First-principles data

We ran HSE on TiNF (titanium nitride fluoride) [Pmmn, No. 59] and found that its computed Eg^dir is 1.73 eV.
When V2WO8 [P212121, No. 19] is calculated with r²SCAN+U, the mass per unit volume is 4.32 g/cm^3 and the signed distance to the hull of all other phases (positive above) is 27 meV atom⁻¹.
We ran Boltzmann transport at a constant relaxation time (r²SCAN's bands fitted to HSE06's, with spin-orbit coupling) on Cu2O3 (dicopper trioxide) [Fdd2, No. 43] (temperature: 600, bands: hse06, doping: 21) and found that its Seebeck coefficient at 600 K and an electron concentration of 10²¹ cm⁻³ in the constant relaxation time approximation is -116 μV K⁻¹, its electron conductivity effective mass at n = 10²¹ cm⁻³ and 600 K is 1.29 m0, its complexity factor Nv*K* for n-type doping of 10²¹ carriers/cm³ at 600 K is 2.2, its (S²σ)_max for electron doping (CRTA, τ = 10 fs, T = 600 K) is 31.4 μW/(cm K²), its maximum n-type power factor along the best axis at 600 K (τ = 10 fs) is 43.5 μW/(cm K²) and its n-type power factor anisotropy at 600 K (best-axis peak over worst-axis value at the same doping) is 2.4.
We ran G0W0@r²SCAN (with r²SCAN's spin-orbit coupling added) on Li7I8 [C2, No. 5] and found that its computed Eg^dir (G0W0+SOC) is 4.10 eV and its computed difference between the direct and fundamental band gaps (G0W0+SOC) is 0.25 eV.
When AlO(OH) (aluminium oxyhydroxide) [Cmc21, No. 36] is calculated with r²SCAN (remark: without LO-TO splitting), the maximum zone-center phonon frequency (no LO-TO splitting) is 3370 cm-1. In experiments on it, the highest zone-centre phonon is 3290 cm⁻¹ (boehmite, orthorhombic, powder, 300 K, FTIR).
When LiIn2S4 [Fd-3m, No. 227] is calculated with r²SCAN+rVV10, the mass per unit volume is 4.00 g/cm^3, the signed distance to the hull of all other phases (positive above) is 151 meV atom⁻¹, the E_coh per atom is 3.52 eV atom⁻¹ and the DOS(EF) is 0.54 per eV per atom.
When Sn3WO6 [C2/m, No. 12] is calculated with HSE, the computed band-gap energy is 3.21 eV.
We ran Boltzmann equation in r²SCAN+rVV10 on VS (vanadium monosulfide) [Cmcm, No. 63] (remark: without scattering by spins) and found that its r2SCAN Boltzmann-transport lattice thermal conductivity anisotropy (highest/lowest direction) at room temperature is 1.45, its lattice contribution to the thermal conductivity along the least conducting axis at room temperature, calculated by solving the BTE with the r²SCAN functional is 9.74 W m-1 K-1 and its r²SCAN+rVV10 κl,avg at room temperature is 12.2 W m-1 K-1.
When HfPd2Ag3 [P4/mmm, No. 123] is calculated with GGA-PBEsol, the formation energy is -0.37 eV atom⁻¹.
When GeO2 (germania) [P2/m, No. 10] is calculated with HSE, the net magnetization is 0.00 μB/atom.
When MnGeO4 [P2/c, No. 13] is calculated with Boltzmann equation in r²SCAN, the off-diagonal share of the lattice thermal conductivity at room temperature from r2SCAN Boltzmann transport is 1.10 % and the mean relative phonon linewidth at room temperature (BTE, r2SCAN) is 0.81 %.
We ran r²SCAN, of the electrons alone, at long wavelengths on LiSrAsO4 [P31c, No. 159] and found that its birefringence is 0.017 and its refractive index n is 1.684.
We ran Boltzmann equation in PET-OMat, on a structure that the potential relaxed and DFT didn't on BaLa2CuO5 [Pnma, No. 62] (temperature: 300) and found that its κC/(κP + κC) at room temperature (phonon BTE, ML potential) is 42.45 %, its four-phonon scattering rate normalized to the total rate for heat-carrying phonons at room temperature (BTE with MLP force constants) is 13.1 %, its mean free path above which phonons carry half of the heat at room temperature (Boltzmann transport, machine-learned potential) is 3.2 nm, its phonon thermal conductivity along a at room temperature from the BTE with MLIP force constants is 1.31 W m-1 K-1, its lattice thermal conductivity along the b axis at room temperature from the Boltzmann transport equation with a machine-learning potential is 1.51 W m-1 K-1 and its lattice thermal conductivity κL in the c direction at room temperature from the phonon BTE with a machine learning interatomic potential is 1.01 W m-1 K-1.
We ran r²SCAN+rVV10 on CsAg3Hg2SnAs4Se12 [C2, No. 5] (temperature: 300) and found that its κL along the highest-κ direction at room temperature (r2SCAN, BTE) is 0.29 W m-1 K-1, its κL (avg., isotopically pure, 300 K, r2SCAN-BTE) is 0.27 W m-1 K-1, its four-phonon scattering fraction for heat-carrying modes at room temperature from the Boltzmann transport equation with r2SCAN is 23.0 %, its phonon MFP at 50% of cumulative κL at room temperature from the Boltzmann transport equation with r2SCAN is 8.1 nm, its lattice thermal conductivity along the a axis at room temperature from the Boltzmann transport equation with r2SCAN is 0.27 W m-1 K-1 and its lattice contribution to the thermal conductivity along b at room temperature (Boltzmann transport, r2SCAN meta-GGA) is 0.24 W m-1 K-1.
When GaAlP2 [P-4m2] (temperature: 300, grain: 20) is calculated with Boltzmann equation in PET-MAD, on a structure that the potential relaxed and DFT didn't, the κC/(κP + κC) at room temperature (phonon BTE, ML potential) is 0.10 %, the four-phonon scattering rate normalized to the total rate for heat-carrying phonons at room temperature (BTE with MLP force constants) is 7.2 %, the mean free path above which phonons carry half of the heat at room temperature (Boltzmann transport, machine-learned potential) is 239.0 nm, the phonon thermal conductivity along a at room temperature from the BTE with MLIP force constants is 53.16 W m-1 K-1, the lattice thermal conductivity along the b axis at room temperature from the Boltzmann transport equation with a machine-learning potential is 53.16 W m-1 K-1 and the lattice thermal conductivity κL in the c direction at room temperature from the phonon BTE with a machine learning interatomic potential is 37.99 W m-1 K-1.
When Li3InBi2 [I-42d, No. 122] is calculated with HSE, the computed Eg^dir is 0.51 eV.
We ran r²SCAN on HgSiSb2 [I-42d] and found that its net magnetization is 0.00 μB/atom.
When SrSb3 [C2/m] is calculated with r²SCAN, the mass per unit volume is 5.70 g/cm^3, the signed distance to the hull of all other phases (positive above) is 0 meV atom⁻¹ and the DOS(EF) is 0.14 per eV per atom.
When Na2CaTa2Nb2O8 [Amm2, No. 38] is calculated with HSE, the formation energy is -2.49 eV atom⁻¹.
We ran Boltzmann equation in r²SCAN on ferroelectric LN [R3c, No. 161] and found that its off-diagonal share of the lattice thermal conductivity at room temperature from r2SCAN Boltzmann transport is 10.00 %, its r2SCAN Boltzmann-transport lattice thermal conductivity anisotropy (highest/lowest direction) at room temperature is 1.34, its lattice contribution to the thermal conductivity along the least conducting axis at room temperature, calculated by solving the BTE with the r²SCAN functional is 4.12 W m-1 K-1, its mean relative phonon linewidth at room temperature (BTE, r2SCAN) is 3.00 % and its Tr(κL)/3 (r2SCAN, T = 300 K) is 4.6 W m-1 K-1. Experimentally, it has a thermal conductivity of 4.6 W/(m K).
We ran r²SCAN on CoPt8 [I4/mmm] and found that its formation energy is -0.08 eV atom⁻¹.
We ran r²SCAN on FeCo3 [P4/mmm, No. 123] and found that its volume per atom is 11.2 Å³ per atom.
When WO2 (tungsten dioxide) [P21, No. 4] (temperature: 300) is calculated with HSE, the HSE06 BTE lattice thermal conductivity κL in the best-conducting direction at room temperature is 38.32 W m-1 K-1, the mean phonon thermal conductivity κph at room temperature for isotopically pure material (Boltzmann transport, HSE06) is 32.13 W m-1 K-1, the relative contribution of four-phonon processes to the scattering of heat-carrying modes at room temperature, from the Boltzmann transport equation with HSE06 is 1.4 %, the phonon mean free path at 50% cumulative lattice thermal conductivity at room temperature (BTE, HSE06) is 154.5 nm, the aa component of the lattice thermal conductivity tensor at room temperature (phonon Boltzmann equation, DFT-HSE06) is 38.22 W m-1 K-1 and the HSE06 phonon thermal conductivity in the b direction at room temperature from Boltzmann transport theory is 26.20 W m-1 K-1.
We ran r²SCAN+rVV10 with independent particles and HSE06's gap, at long wavelengths on GaAsHI [P3m1, No. 156] and found that its long-wavelength birefringence in the independent-particle approximation is 0.187 and its zero-frequency IPA refractive index n(0) is 2.52.